Simulation summary

We ran DFT (PBEsol) on Zr4PtZn (C2/m, monoclinic) (+1% uniaxial strain parallel to [100]) and found that its theoretical bandgap is 0.00 eV.
As measured, Al0.5In0.5N (alloy, wurtzite, P63mc) has an optical gap of 2.56 eV (film, sputtered on sapphire, degenerate n-type 10^20-10^21 cm-3, Burstein-Moss shifted). When InAlN2 (P3m1) (+3% uniaxial strain along [0001], other dimensions held) is calculated with revPBE, the theoretical direct gap E_g,dir is 0.627 eV.
We ran DFT (PBEsol) on K3ClBr2 (P-6m2, hexagonal) and found that its enthalpy of formation is -1.86 eV per atom.
We ran WC on Cd2SeTe (R-3m) (+2.4% uniaxial strain along [0001]) and found that its DOS near E_F (about ±0.2 eV) is 0.302 states/eV per atom and its mean magnitude of the group velocity on the Fermi surface is 5.117 10⁵ m/s.
When Sr3SnZr2O9 (Cmmm, orthorhombic) (under 12 GPa) is calculated with HSE06@PBE, the theoretical direct gap E_g,dir is 6.175 eV.
We ran PET-OMat-S (machine-learned potential) on Fe3CoPdAu (Amm2, orthorhombic) and found that its bulk modulus K is 128 GPa.
When WNbSe2Te2 (P3m1, trigonal) is calculated with optB88-vdW, the DOS near E_F (about ±0.2 eV) is 0.586 states/eV per atom.
When InAlPAs (P3m1, trigonal) (+4.5% uniaxial strain parallel to [11-20]) is calculated with DFT (PBE), the cell parameter a is 4.107 Å, the c-axis length is 6.756 Å, the crystal density is 4.050 g/cm3, the mean distance to the closest neighbouring atom is 2.496 Å, the shortest center-to-vertex distance in the Al coordination polyhedron is 2.458 Å and the longest center-to-vertex distance in the Al coordination polyhedron is 2.520 Å.
When ScAg2 (I4/mmm, tetragonal) (+1.5% uniaxial strain parallel to [110]) is calculated with WC, the atomic volume is 18.2 Å³/atom.
When Ba2SrTi3O9 (P4mm, tetragonal) ((001) biaxial strain, ε = +1.6%) is calculated with rigid-ion Morse (force field) (remark: doubtful), the atomic volume is 12.8 Å³/atom.
We ran DFT (PBEsol) on InB2N2As (Cm, monoclinic) (using the InB2N2P cell parameters) and found that its theoretical direct gap E_g,dir is 0.379 eV.
We ran r2SCAN+D3(BJ) on Al4Se3S (P3m1) (remark: doubtful: it includes the strain energy of another functional's geometry) and found that its enthalpy of formation is -0.87 eV per atom.
When HfMoV2S8 (P2/m, monoclinic) is calculated with MACE-MPA-0 (machine-learned potential) (remark: without LO-TO splitting), the highest phonon wavenumber at q = 0 (without LO–TO splitting) is 374 cm^-1.
When HfWO5 (Pmn21, orthorhombic) ((100) biaxial strain, ε = +2%) is calculated with r2SCAN meta-GGA (remark: doubtful), the strain-induced change in total energy is 11.20 meV/atom.
When TiHf2NbO8 (Cmm2, orthorhombic) is calculated with rSCAN, the DOS near E_F (about ±0.4 eV) is 0.262 states/eV per atom, the spin polarisation in the vicinity of the Fermi level is 76.22 % and the maximum local spin moment is 0.599 μ_B.
In the lab, HgS (P3221) shows a = 4.149, c = 9.495 Å (α, cinnabar) and a density of 8.09 g/cm³ (vermilion). When cinnabar (HgS) (P3221) is calculated with PBE+D3(BJ), the c-axis length is 9.510 Å, the crystal density is 8.112 g/cm3, the mean distance to the closest neighbouring atom is 2.410 Å, the shortest center-to-vertex distance in the Hg coordination polyhedron is 2.410 Å and the longest center-to-vertex distance in the Hg coordination polyhedron is 2.410 Å.
In experiments on InN (P63mc), the Vickers hardness is 11.2 GPa. We ran PET-OMAD-S+D3(BJ) (machine-learned potential) on indium(III) nitride (F-43m, cubic) and found that its G_VRH is 50.96 GPa, its isotropic Young's modulus in the Voigt–Reuss–Hill (VRH) scheme is 136.1 GPa, its total energy per atom referenced to the wurtzite (B4) structure is 8.74 meV/atom, its ν (Hill average) is 0.335, its empirically estimated Vickers hardness is 7.695 GPa and its longitudinal wave velocity of the polycrystalline aggregate is 5.412 km s⁻¹.
When GaAlP2 (P3m1, trigonal) (uniaxial strain ∥ [1-100]: +2%, transverse dimensions constant) is calculated with DFT (PBEsol), the mean distance to the closest neighbouring atom is 2.376 Å, the shortest center-to-vertex distance in the Ga coordination polyhedron is 2.377 Å and the longest center-to-vertex distance in the Ga coordination polyhedron is 2.390 Å.
When Y3Sc4N7 (R-3m) (R-3m order with 29% unlike pairs) is calculated with PET-MAD-S 1.6 (machine-learned potential), the ΔE vs. R3m order is 0.032 meV/atom.
When GeSi3O8 (Cmmm) is calculated with r2SCAN meta-GGA, the electron effective mass is 0.44 mₑ.
When Pb5CdTe6 (C2/m, monoclinic) is calculated with GFN1-xTB (tight binding), the min. optical phonon freq. at Γ (imag. as negative) is 45.16 cm^-1.
We ran PET-MAD-S 1.6 (machine-learned potential) on Cd4ZnTe5 (R3m, rhombohedral) and found that its enthalpy of formation is -0.57 eV per atom.
We ran AIREBO (force field) on a sheet of C and found that its min. optical phonon freq. at Γ (imag. as negative) is 512.4 cm^-1.
When Ge2As2Te5 (P-3m1, trigonal) (+0.5% uniaxial strain parallel to [11-20]) is calculated with rev-vdW-DF2, the atomic volume is 27.7 Å³/atom.
When Cs4CdPb3Br12 (Im-3m, cubic) ((001) biaxial strain, ε = -1.2%) is calculated with r2SCAN meta-GGA (remark: doubtful), the harmonic average of the effective mass of holes over crystal directions is 0.311 mₑ.
When Ag2InN2I (I-4m2, tetragonal) is calculated with DFT (PBEsol), the DOS near E_F (about ±0.2 eV) is 0.320 states/eV per atom.
We ran r2SCAN meta-GGA on SnPb3Se2Te2 (Pm, monoclinic) and found that its atomic volume is 32.6 Å³/atom.
We ran SCAN on a sheet of W2SSe3 (uniaxially strained in-plane by +3%, normal to a shortest lattice vector) (remark: doubtful) and found that its electron affinity χ is 3.82 eV.
When BaNiS2 (P4/nmm) (+2% uniaxial strain along [001], other dimensions held) is calculated with WC, the DOS near E_F (about ±0.2 eV) is 0.492 states/eV per atom, the strain-induced change in total energy is 3.336 meV/atom and the uniaxial stress (tension positive) is 2.295 GPa.
We ran HSE06 hybrid DFT on Fe2OSe (I-4m2, tetragonal) (remark: not the ground state) and found that its theoretical bandgap is 0.00 eV.
When Sr3HfTiO7 (I4mm) is calculated with DFT (PBEsol), the enthalpy of formation is -3.29 eV per atom.
When PbVO3 (P4mm) is measured, a = 3.803, c = 4.65 Å (90 K, diffraction). We ran r2SCAN meta-GGA on tetragonal PbVO3 and found that its cell parameter a is 3.786 Å, its c-axis length is 4.767 Å, its crystal density is 7.439 g/cm3, its mean distance to the closest neighbouring atom is 1.937 Å, its shortest center-to-vertex distance in the Pb coordination polyhedron is 2.403 Å and its longest center-to-vertex distance in the Pb coordination polyhedron is 2.403 Å.